Formula  Space group  System  Theory  Remark  Result  experimental value
MoSSe  -  sheet, strained -3% along both in-plane axes  DFT (PBEsol)  -  ionization energy 5.47 eV  -
Cs2In2Br3F3  R3m, rhombohedral  -  DFT-LDA  -  E_form -2.06 eV atom⁻¹  -
ordered In0.4Al0.6As  C2, monoclinic  (001) in-plane biaxial strain of +2%, no out-of-plane cell relaxation  HSE06@PBE  -  calculated bandgap 1.12 eV  -
ordered NiGe0.25Si0.75  Pm, monoclinic  -3% biaxial strain parallel to (001)  DFT (PBEsol)  -  maximum first-shell Ge–neighbour separation r_max 2.639 Å; out-of-plane strain normal to (001) 3.519 %  -
MgAgCrF6  P321, trigonal  -  PBE+U  -  E_form -2.83 eV atom⁻¹  -
Fe2IrPd5  I4/mmm, tetragonal  at 8 GPa  DFT (PBE)  -  mean density of states in a window of roughly ±0.2 eV centred on EF 0.908 states/eV per atom; DOS spin polarization near EF -27.33 %; maximum local spin moment 3.174 μB  -
TiSnS2Se2  P3m1, trigonal  -  DFT (PBE)  doubtful: the gap is so narrow that the bands may be crossed or inverted  calculated bandgap 0.10 eV  -
antiperovskite La3InN  Pm-3m, cubic  -3% biaxial strain parallel to (001)  MACE-MPA-0 (machine-learned potential)  -  E_strained − E_unstrained 18.87 meV per atom; mean in-plane normal stress in the tension-positive convention -4.000 GPa  -
SnCdTe2  P4/mmm  -  r2SCAN meta-GGA  -  mean density of states in a window of roughly ±0.2 eV centred on EF 0.187 states/eV per atom; mean magnitude of the group velocity on the Fermi surface 7.077 10⁵ m/s  -
Ti4CoNi3Si4  Pm, monoclinic  (001) in-plane biaxial strain of +2%, no out-of-plane cell relaxation  DFT-LDA  -  calculated bandgap 0.00 eV  -
InF3  Pm-3m  -  PET-OMat-S (machine-learned potential)  -  mean atomic volume 18.4 Å3/atom  InF3 (R-3c): volume 15.19 Å³/atom (diffraction)
CdO  -  sheet, on the lattice of SnO  DFT-LDA  doubtful  WF 5.68 eV  -
Sn4GeSi7  Pm, monoclinic  -3% biaxial strain parallel to (001)  HSE06 hybrid DFT  -  calculated smallest valence-to-conduction band gap at the same k-point 0.629 eV  -
δ-titanium dihydride  Fm-3m, cubic  -2.25% biaxial strain parallel to (110)  WC  -  mean density of states in a window of roughly ±0.2 eV centred on EF 0.451 states/eV per atom  -
2H-tungsten disulphide  -  -  GW (G0W0 from PBE)  -  calculated bandgap 1.49 eV  band gap 1.4 eV (indirect, bulk)
LiBr  -  sheet, +1.6% biaxial strain in its plane  PBE+D4  -  ionization energy 7.25 eV  -